Computed values

α-quartz germanium dioxide (space group P3121, no. 152) was studied in HSE, where its calculated widest gap near the Fermi level equals 5.092 eV and its calculated gap between filled and empty levels equals 5.092 eV. When GeO2 (P3121) is measured, the band gap is 6.6 eV (hexagonal, quartz type).
Within GGA-PBEsol, Bi replacing Pb (8-fold site) in alpha-lead orthovanadate (1 in 6) is found to have a calculated widest gap near the Fermi level of 2.555 eV and a calculated gap between filled and empty levels of 0.000 eV.
Within GGA-PBEsol, tetragonal ordered CdTe0.5S0.5 (space group P-4m2, no. 115) is found to have a calculated widest gap near the Fermi level of 0.438 eV and a calculated gap between filled and empty levels of 0.438 eV.
A neutral S interstitial in Ga4Se3S (space group P3m1) (under -2.4% of biaxial strain in the (0001) plane, 32-atom cell) was studied in PBE+D3(BJ), where its calculated widest gap near the Fermi level equals 1.002 eV and its calculated gap between filled and empty levels equals 1.002 eV.
O replacing N (3-fold site) in orthorhombic GaB2N3 (space group Imm2, no. 44) (1 in 15) was studied in GGA-PBEsol, where its calculated widest gap near the Fermi level equals 2.442 eV and its calculated gap between filled and empty levels equals 0.000 eV.
Within HSEsol, trigonal CdZnSSe (space group P3m1, no. 156) (under -1% of biaxial strain in the (0001) plane (on the ordered crystal's own axes)) is found to have a calculated widest gap near the Fermi level of 2.082 eV and a calculated gap between filled and empty levels of 2.082 eV. In experiments on Cd0.5Zn0.5S0.5Se0.5 (wurtzite, P63mc), the band gap is 2.45 eV (film, 300 K, optical transmission).
Within GGA-PBE, rhombohedral potassium indium sulfide KInS2 (space group R-3m, no. 166) is found to have a calculated widest gap near the Fermi level of 1.840 eV and a calculated gap between filled and empty levels of 1.840 eV.
Neutral interstitial S in monoclinic ordered AlSe0.75S0.25 (space group Cm, no. 8) (32-atom cell) was studied in DFT-LDA, where its calculated widest gap near the Fermi level equals 1.237 eV and its calculated gap between filled and empty levels equals 1.237 eV.